At the r²SCAN level, Pd3Pt3Ge8 (No. 10) (P2/m-ordered, unlike-pair fraction 0%) shows a computed band gap of 0.0 eV.
At the HSE06 level, CaZnO2 (P21/m) (at 2 GPa) shows a computed band gap of 3.7 eV.
According to HSE06, AgInSeTe (No. 160) ((0001) in-plane biaxial strain of +2.4%, no out-of-plane cell relaxation) has a computed band gap of 0.0 eV.
According to HSE06, Li3AgSc4Se8 (No. 164) has a computed band gap of 1.5 eV.
According to HSE06, MgB2Se4 (I4/m) has a computed band gap of 2.2 eV.
Measurements on unstrained Mg3N2 (anti-bixbyite, Ia-3) find a band gap of 2.8 eV. According to TM, Mg3N2 (P-3m1) (+3% biaxial strain in the (11-20) plane) has a computed band gap of 1.5 eV.
As measured, unstrained CdSe (sphalerite, F-43m) has a band gap of 1.7 eV (300 K, direct). According to DD-RSH-CAM, zinc-blende cadmium(II) selenide (No. 216) (uniaxial strain ε = +0.75% along [111]) has a computed band gap of 1.6 eV.
According to evGW0@r2SCAN, β-acetonitrile (C2H3N) (Cmc21) (at 2 GPa) has a computed band gap of 10.5 eV.
Experiment gives unstrained MgCu2SiS4 (Pmn21) a band gap of 3.2 eV (powder, UV/Vis/NIR diffuse reflectance). At the HSE06 level, wurtzite-stannite MgCu2SiS4 (+1% equibiaxial strain in (001)) shows a computed band gap of 3.0 eV.
According to r2SCAN+D3(BJ)-ATM+SOC, Cd3Zn2Se4Te (No. 44) has a computed band gap of 0.8 eV.
At the BEEF-vdW level, Sr2Cu2SnSe5 (No. 12) shows a computed band gap of 0.0 eV.
According to HSE06, Y3Sc3B2N8 (R3m) has a computed band gap of 0.8 eV.